| crystal | symmetry | case | theory | remark | result | measured |
|---|---|---|---|---|---|---|
| NbRu2Al3 intermetallic | P4/mmm, No. 123 | +2.25% shear strain between [001] and [100] | r²SCAN | - | density of states within about 0.2 eV of the Fermi level 0.665 states/eV per atom; energy relative to the unstrained cell 2.814 meV/atom; shear stress 2.799 GPa | - |
| TaGeW2Si2 | Amm2, No. 38 | at 10 GPa | GGA-PBEsol | - | density of states within about 0.2 eV of the Fermi level 0.560 states/eV per atom | - |
| Ga3BN2Sb2 | Pm, No. 6 | - | rVV10 | - | density of states within about 0.2 eV of the Fermi level 0.272 states/eV per atom | - |
| rutile VO2 | P42/mnm | +2.25% shear strain between [110] and [001] | vdW-DF | - | density of states within about 0.2 eV of the Fermi level 0.505 states/eV per atom; spin polarisation near the Fermi level 98.96 %; largest spin moment on one atom 1.024 μB | - |
| NbTaSrBaO6 | F-43m, No. 216 | - | rSCAN | - | density of states within about 0.2 eV of the Fermi level 0.264 states/eV per atom | - |
| titanium tantalum niobium carbide Ti2Ta2Nb2C3 | C2/m, No. 12 | -1.5% uniaxial strain along [100] | TASK | - | density of states within about 0.2 eV of the Fermi level 0.378 states/eV per atom | - |
| SnGe3Pb6 | I-4m2 | +3% biaxial strain in the (001) plane, other dimensions held | BLYP | - | density of states within about 0.2 eV of the Fermi level 0.255 states/eV per atom | - |
| CaGe2P2 | R-3m, No. 166 | -1.6% biaxial strain in the (0001) plane | r2SCAN-L | - | density of states within about 0.2 eV of the Fermi level 0.075 states/eV per atom | - |
| barium magnesium nickel phosphide BaMgNi5P2 | P4/mmm, No. 123 | - | r²SCAN | - | density of states within about 0.2 eV of the Fermi level 0.625 states/eV per atom | - |
| strontium nickel oxide SrNiO2 | Cmcm, No. 63 | on the lattice of SrZnO2 | mBEEF | - | density of states within about 0.2 eV of the Fermi level 0.286 states/eV per atom; spin polarisation near the Fermi level -99.11 %; largest spin moment on one atom 1.594 μB | - |
| Mo3Cd intermetallic | Pm-3n, No. 223 | - | r2SCAN+rVV10 | - | density of states within about 0.2 eV of the Fermi level 0.560 states/eV per atom | - |
| TlKIn2O2 | Cm | - | MS-PBEl | - | density of states within about 0.2 eV of the Fermi level 0.111 states/eV per atom | - |
| FeCo2Ga4 intermetallic | I4/mmm, No. 139 | -2.4% biaxial strain in the (001) plane | GGA-PBEsol | doubtful | density of states within about 0.2 eV of the Fermi level 0.552 states/eV per atom; mean in-plane stress, positive in tension -4.967 GPa | - |
| Ta5Nb2 intermetallic | I4/mmm, No. 139 | -1.5% biaxial strain in the (001) plane | rMS-RPBEl | doubtful: the k-mesh, or the interpolation on it, may be too coarse | density of states within about 0.2 eV of the Fermi level 1.366 states/eV per atom | - |
| scandium cobalt titanium silicide ScCoTiSi2 | C2/m, No. 12 | +1% biaxial strain in the (100) plane | r²SCAN | - | density of states within about 0.2 eV of the Fermi level 0.558 states/eV per atom; energy relative to the unstrained cell 2.500 meV/atom; mean in-plane stress, positive in tension 2.846 GPa | - |
| FeCo2PtNi4 intermetallic | Pmmm, No. 47 | - | r²SCAN | - | density of states within about 0.2 eV of the Fermi level 0.712 states/eV per atom; spin polarisation near the Fermi level -56.81 %; shear modulus (Hill average) 87.06 GPa; Young's modulus (Hill average) 229.9 GPa; largest spin moment on one atom 3.051 μB; Poisson's ratio (Hill average) 0.321 | - |
| calcium manganese antimonide CaMn2Sb2 | P-3m1, No. 164 | - | r²SCAN | not the ground state; doubtful: it relaxed to a cell whose proportions differ from the given one's by over 8% | density of states within about 0.2 eV of the Fermi level 0.323 states/eV per atom; spin polarisation near the Fermi level -62.06 %; largest spin moment on one atom 4.383 μB | ordered moment = 3.46 μB (for Mn, neutron diffraction) |
| SrCu3 intermetallic | R-3m, No. 166 | - | HSE | - | density of states within about 0.2 eV of the Fermi level 0.312 states/eV per atom; mean Fermi velocity 7.857 10⁵ m/s | - |
| GdGa2 intermetallic | P6/mmm, No. 191 | +2% uniaxial strain along [1-100] | GGA-PBEsol | - | density of states within about 0.2 eV of the Fermi level 0.523 states/eV per atom; mean Fermi velocity 4.936 10⁵ m/s; spin polarisation near the Fermi level -22.79 %; largest spin moment on one atom 6.846 μB; energy relative to the unstrained cell 3.878 meV/atom; uniaxial stress, positive in tension 2.944 GPa | - |
| CdSc2Zr | P4/mmm | +0.75% biaxial strain in the (001) plane | N12 | - | density of states within about 0.2 eV of the Fermi level 1.100 states/eV per atom; mean Fermi velocity 2.153 10⁵ m/s; energy relative to the unstrained cell 0.340 meV/atom; mean in-plane stress, positive in tension 0.544 GPa | - |
| Bi5GeS4 | I4/m, No. 87 | - | revTPSS | - | density of states within about 0.2 eV of the Fermi level 0.535 states/eV per atom | - |
| ScPd2Co | P4/mmm | - | PBEsol+SOC | - | density of states within about 0.2 eV of the Fermi level 1.023 states/eV per atom; largest spin moment on one atom 1.516 μB; largest orbital moment on one atom, in size 0.132 μB | - |
| barium iridium oxide BaIrO2 | Cmcm, No. 63 | +2% biaxial strain in the (010) plane, other dimensions held | MGGAC | - | density of states within about 0.2 eV of the Fermi level 0.417 states/eV per atom | - |
| ordered Ta0.5Nb0.5Pd3 | P-6m2, No. 187 | - | HSE | - | density of states within about 0.2 eV of the Fermi level 0.384 states/eV per atom | - |
| molybdenum phosphide MoP | P63/mmc, No. 194 | -1% biaxial strain in the (0001) plane | WC | - | density of states within about 0.2 eV of the Fermi level 0.427 states/eV per atom; mean Fermi velocity 5.932 10⁵ m/s | - |
| Au2Ag2Ga intermetallic | P4/mbm, No. 127 | -1% uniaxial strain along [110] | r²SCAN | - | density of states within about 0.2 eV of the Fermi level 0.299 states/eV per atom; uniaxial stress, positive in tension -0.561 GPa | - |
| tungsten arsenide WAs | Pnma, No. 62 | +3% biaxial strain in the (001) plane | HSE | - | density of states within about 0.2 eV of the Fermi level 0.298 states/eV per atom; energy relative to the unstrained cell 21.35 meV/atom; mean in-plane stress, positive in tension 6.661 GPa | - |
| Nb2NiPt intermetallic | Pmm2, No. 25 | at 2 GPa | r²SCAN | - | density of states within about 0.2 eV of the Fermi level 0.965 states/eV per atom; mean Fermi velocity 3.369 10⁵ m/s | - |
| PtBa4TeI2 | P2/m, No. 10 | - | r²SCAN | - | density of states within about 0.2 eV of the Fermi level 0.639 states/eV per atom | - |
| rhodium rhenium arsenide Rh3ReAs4 | Pm, No. 6 | +2% biaxial strain in the (001) plane, other dimensions held | vdW-DF-C09 | - | density of states within about 0.2 eV of the Fermi level 0.564 states/eV per atom | - |
| tantalum gallium selenide Ta2GaSe2 | R-3m, No. 166 | +1.5% biaxial strain in the (0001) plane | r²SCAN | - | density of states within about 0.2 eV of the Fermi level 0.436 states/eV per atom | - |
| SrLaAu4Sn4 intermetallic | P4mm, No. 99 | - | BLYP | doubtful: the k-mesh, or the interpolation on it, may be too coarse | density of states within about 0.2 eV of the Fermi level 0.433 states/eV per atom | - |